Cs2PbI4 [I4/mmm] by r²SCAN+rVV10 -> E_f -1.32 eV atom⁻¹
KPd2O3 [No. 166] by DFT-PBE -> theoretical density 4.82 g cm⁻³, formation energy ΔEcp relative to the most competing phases -73 meV/atom, atomisation energy per atom 3.75 eV atom⁻¹
TlSbP2Se6 [No. 163] by DFT-HSE06 -> computed energy gap 1.59 eV; vs observed: TlSbP2Se6 (P21): band gap = 1.68 eV (powder, diffuse reflectance)
La4Al5Si3H4 [No. 25] by DFT-PBE -> E_f -0.51 eV atom⁻¹
BaCuZnP2 [No. 119] by DFT-r2SCAN -> atomic volume 20.2 Å3/atom
Cs7Co2O6(O2)2 [No. 8] by r²SCAN+U -> net magnetization 0.00 μB/atom
Mo2FeB2 [No. 71] by DFT-r2SCAN -> atomic volume 10.4 Å3/atom; vs observed: Mo2FeB2 (P4/mbm): volume = 10.60 Å³/atom (diffraction)
PH2Cl [No. 4] by r²SCAN+D4 -> theoretical density 1.67 g cm⁻³, formation energy ΔEcp relative to the most competing phases 97 meV/atom
Ag3BiS3 [No. 148] by DFT-HSE06 -> computed energy gap 1.48 eV
Cs2RbLiSn4 [No. 63] by DFT-r2SCAN -> atomic volume 45.5 Å3/atom
GdReO4I2 [No. 20] by DFT-r2SCAN -> theoretical density 5.61 g cm⁻³, formation energy ΔEcp relative to the most competing phases 21 meV/atom, atomisation energy per atom 5.15 eV atom⁻¹
TaPt2 [No. 63] by DFT-r2SCAN -> E_f -0.82 eV atom⁻¹